Computed values

Compound	Symmetry	Case	measured	Functional	Remark	Result
Ag2NiGeO4	Pmm2	-2% biaxial strain in the (001) plane	-	GGA-PBEsol	-	lattice parameter a 2.789 Å; b-axis length 3.688 Å; unit cell dimension c 8.974 Å; ρ 7.394 g cm⁻³; mean nearest-neighbor separation 1.997 Å; shortest center-to-vertex distance in the O coordination polyhedron 1.833 Å
fluorite-type lutetium dihydride	-	-0.5% biaxial strain in the (111) plane	unstrained LuH2 (Fm-3m): volume = 10.62 Å³/atom (diffraction)	GGA-PBE	-	cell volume per atom 10.4 Å3/atom
Ba<sub>2</sub>ScTaO<sub>6</sub>	P4/mmm, tetragonal	-	-	GGA-PBEsol	-	enthalpy of formation -3.24 eV/atom
ε-iron monosilicide	P2<sub>1</sub>3, cubic	at 6 GPa	FeSi (cubic FeSi (B20), P213) at ambient pressure: smallest direct gap = 0.07 eV (single crystal, 7 K, spectroscopic ellipsometry)	GW (G₀W₀@PBE)	doubtful: the step to a band edge, which was taken from another method's bands, may not hold here	calculated minimum direct band gap 0.197 eV
BaSrZrTiO6	Pmm2	+4.5% biaxial strain in the (001) plane	-	r²SCAN	-	lattice parameter a 4.262 Å; b-axis length 16.83 Å; unit cell dimension c 4.027 Å; ρ 5.289 g cm⁻³; mean nearest-neighbor separation 2.142 Å; distance from O to its farthest first-shell neighbor 2.268 Å
TiMoH	Amm2, orthorhombic	-0.8% biaxial strain in the (001) plane	-	GGA-PBEsol	-	cell volume per atom 11.2 Å3/atom
LaPdFeGe<sub>2</sub>	F222, orthorhombic	-0.8% biaxial strain in the (001) plane	-	GGA-PBEsol	-	cell volume per atom 18.1 Å3/atom
TiNbB<sub>2</sub>	P4/mmm, tetragonal	-	-	GGA-PBEsol	doubtful: it includes the strain energy of another functional's geometry	enthalpy of formation -0.52 eV/atom
Ba<sub>3</sub>ZrTi<sub>2</sub>O<sub>9</sub>	P4mm, tetragonal	at 10 GPa	-	GGA-PBEsol	-	lattice parameter a 3.989 Å; unit cell dimension c 11.88 Å; ρ 6.528 g cm⁻³; mean nearest-neighbor separation 2.123 Å; shortest center-to-vertex distance in the O coordination polyhedron 1.908 Å; distance from O to its farthest first-shell neighbor 2.097 Å
beta-quartz silicon dioxide	-	+3% uniaxial strain along [1-100]	unstrained SiO2 (P6222): volume = 13.23 Å³/atom (diffraction)	non-SCC DFTB (tight binding)	-	cell volume per atom 13.1 Å3/atom
NbC	P63/mmc	-	-	GGA-PBEsol	-	near-Fermi-level density of states (DOS, window half-width ≈ 0.2 eV) 0.487 states/eV per atom; mean Fermi speed 4.251 10⁵ m/s
FeNi	P3m1, trigonal	on the lattice of RuNi	unstrained Fe0.5Ni0.5 (alloy, Fm-3m): saturation moment per atom = 1.65 μB (magnetisation)	GGA-PBE	-	magnetic moment 1.66 μB/atom
BiSbTe3	-	sheet	-	HSE06@PBE	-	calculated minimum direct band gap 1.378 eV
Ga<sub>2</sub>TeSe	P-6m2, hexagonal	at 4 GPa	-	PET-OMat-S+D3(BJ) (machine-learned potential)	without LO-TO splitting	highest phonon wavenumber at q = 0 (without LO–TO splitting) 310 cm^-1
SrPbPI	Pmm2, orthorhombic	on the lattice of BaPbPI	-	GGA-PBE	without LO-TO splitting	highest phonon wavenumber at q = 0 (without LO–TO splitting) 245 cm^-1
Cd<sub>3</sub>SSe<sub>2</sub>	I4/mmm, tetragonal	-	-	GGA-PBE	doubtful	near-Fermi-level density of states (DOS, window half-width ≈ 0.2 eV) 0.132 states/eV per atom
NiHfO<sub>3</sub>	R-3, rhombohedral	-	-	GGA-PBE	-	cell volume per atom 11.5 Å3/atom
SnSi2Ge3	Imm2	-	-	r²SCAN	-	harmonic mean of the directional hole effective masses 0.114 m_0
NaFeTlO3	Fddd	-	-	r²SCAN	-	largest local spin magnetic moment μ<sub>spin</sub> 4.010 Bohr magnetons
GaAl<sub>3</sub>Sb<sub>4</sub>	I2<sub>1</sub>2<sub>1</sub>2<sub>1</sub>, orthorhombic	-	-	MACE-MPA-0 (machine-learned potential)	-	enthalpy of formation -0.17 eV/atom
chalcopyrite AgInSe2	I-42d	-	-	LDA	-	lowest q = 0 optical phonon frequency ν<sub>opt</sub> (minus sign if imaginary) 14.16 cm^-1
Ge3Si3N8	Pm	-	-	GGA-PBE	-	electron effective mass m* 0.36 m_0
Na4SrTe2F2	P4/mmm	-	-	PBE+D3(BJ)	-	harmonic mean of the directional hole effective masses 0.987 m_0
Na<sub>3</sub>AsSe<sub>3</sub>	P2<sub>1</sub>3, cubic	-1.2% biaxial strain in the (001) plane	-	PET-MAD-S 1.6 (machine-learned potential)	-	cell volume per atom 24.8 Å3/atom